Calculations on cadmium hydroxide chloride [P-3m1] with HSE06+D3 yield a calculated band gap of 3.50 eV. Measurements on Na2MoO4 (Fd-3m) find an optical gap of 4.57 eV (absorption edge from [F(R)hv]^2 plot, UV-Vis diffuse reflectance). Calculations on disodium molybdate [Pnma] with HSE06 yield a calculated band gap of 5.97 eV. Calculations on calcium thorium phosphate [Pnma] with HSE06 yield a calculated band gap of 7.21 eV. In the lab, KTa0.5Nb0.5O3 (alloy) shows a band gap of 3.6 eV. With HSE06, we obtain for K2TaNbO6 [R3] a calculated band gap of 5.77 eV. Calculations on K3(N3)S [Pnma] with HSE06 yield a calculated band gap of 2.63 eV. With HSE06, we obtain for Cu2BeSiSe2S2 [C2] a calculated band gap of 2.79 eV. As measured, CdAl2Se4 (I-4) has a band gap of 2.95 eV (single crystal, 295 K, transmittance and reflectance). With HSE06, we obtain for defect chalcopyrite CdAl2Se4 [I-4] a calculated band gap of 3.13 eV. With DD-r2SCANH with spin-orbit coupling, we obtain for CsNa3Li12Ge4O16 [I4/m] a calculated band gap of 7.92 eV. Calculations on Tl2Pd2O7 [Fd-3m] with r2SCAN yield a calculated band gap of 1.54 eV. With r2SCAN+rVV10, we obtain for Ga(NH3)(NH2)F2 [Pc] a calculated band gap of 5.02 eV. With r2SCAN+rVV10, we obtain for Dy4TeSe5 [Fdd2] (remark: 4f levels left out) a calculated band gap of 1.35 eV. Calculations on LiMg26Se26I [F-43m] with HSEsol yield a calculated band gap of 3.32 eV.